First-principles data

* TaTiN2 (Imm2, orthorhombic): rSCAN electronic density of states near the Fermi level (within about 0.2 eV) 0.622 states/eV per atom
* Ag4CuNiSn2 (Pmm2): PBE atomic volume 18 Å³/atom
* In2Bi2Te3 (R-3m, rhombohedral): PBE+D3(BJ) electronic density of states near the Fermi level (within about 0.2 eV) 0.384 states/eV per atom
* Li7Pb2 (Cmmm, orthorhombic): PBEsol calculated band gap 0.0 eV
* In5AlSb4As2 (Cm, monoclinic): PET-OMAD-S (machine-learned potential) ΔH_f -0.1 eV per atom
* cinnabar CdTe (P3121), on the lattice of HgTe: PBEsol bulk modulus B 33 GPa [expt.: CdTe (zincblende, F-43m): bulk modulus 42 GPa (powder, high-pressure XRD)]
* NbCl5 (I4/m, tetragonal): HSE06 calculated minimum direct energy gap 2.781 eV [expt.: NbCl5 (C2/m): band gap 2.7 eV]
* ordered CdSe0.25Te0.75 (I-42m, tetragonal): PBE+D3 (remark: doubtful: it includes the strain energy of another functional's geometry) ΔH_f -0.5 eV per atom